Calculated properties

When PdSnTe2 (R-3m) is calculated with DFT (PBEsol), the near-Fermi-level density of states (DOS, window half-width ≈ 0.2 eV) is 0.539 states/eV per atom, the ⟨vF⟩ is 8.482 10⁵ m/s, the shear modulus (VRH average) is 31.13 GPa, the E_VRH is 81.94 GPa, the elastic stiffness c11 is 116.8 GPa and the elastic stiffness c12 is 47.86 GPa. We ran DFT (PBEsol) on InGaP₂ (R3m, no. 160) (remark: without LO-TO splitting) and found that its top zone-centre optical mode is 365 cm⁻¹. In the lab, InGaP2 (alloy, F-43m) shows a highest zone-centre phonon of 372 cm⁻¹ (infrared transmission). When Ba3Mg3SbAs2H3 (R3) is calculated with HSE06 hybrid DFT, the computed electronic band gap is 2.38 eV. When VTaCSe₂ (P3m1, no. 156) (+1.5% biaxial strain in the (11-20) plane) is calculated with r2SCAN+D3(BJ) (remark: without LO-TO splitting), the top zone-centre optical mode is 586 cm⁻¹. We ran DFT (PBEsol) on ZrRuSn (P-62m) and found that its V/N is 18.3 A^3/atom. When Al₂Ge₄O₁₁ (P1̄, no. 2) is calculated with HSE06+D3(BJ), the effective mass of electrons is 0.44 m₀. When InSc2Al2N5 (Imm2) is calculated with DFT-LDA (remark: doubtful: it includes the strain energy of another functional's geometry), the ΔEf is -1.49 eV/atom. We ran HSE06 hybrid DFT on Ga₂AlB₂N₅ (Imm2, no. 44) and found that its computed electronic band gap is 4.20 eV. When YMg₃Pt₄Sb₄ (P4̄3m, no. 215) is calculated with DFT (PBEsol), the shear modulus (VRH average) is 38.80 GPa, the E_VRH is 103.5 GPa, the Γ-point frequency of the computational cell's topmost phonon branch is 242.2 cm⁻¹, the Poisson's ratio (Voigt–Reuss–Hill average) is 0.334, the polycrystalline longitudinal sound velocity is 4.098 km s⁻¹ and the shear sound speed (polycrystalline) is 2.047 km s⁻¹. When rock-salt BaO (+2.4% uniaxial strain along [001], other dimensions held) is calculated with HSE06+BSE, the refractive index n at 589 nm with electron-hole interaction is 2.153. When unstrained BaO (Fm-3m) is measured, the refractive index is 1.883 (long-wavelength limit, n infinity). We ran PET-OMAD-S (machine-learned potential) on SnSi7 (Amm2) and found that its Debye temperature from elastic constants is 440.1 K. When Sc₂Ti₄C₃ (C2/m, no. 12) (on the lattice of Zr4Sc2C3) is calculated with DFT (PBEsol), the min. optical phonon freq. at Γ (imag. as negative) is 158.4 cm⁻¹. When KHBrI (Pm, no. 6) is calculated with DFT-LDA, the hole eff. mass (directional harmonic avg.) is 0.553 m₀. We ran r2SCAN meta-GGA on CaGa2SiN4 (I-42m) and found that its V/N is 11.7 A^3/atom. We ran r2SCAN+rVV10 on Mo₃S₂Te₄ (P3m1, no. 156) and found that its ΔEf is -0.32 eV/atom. We ran PBEsol+DMFT on TiRh4Zn2Ge (P4/mmm) and found that its highest long-lived on-site d-electron moment in the paramagnetic (PM) phase is 0.082 Bohr magnetons, its maximum equal-time d-shell moment is 1.540 Bohr magnetons and its m*/m_band is 1.113.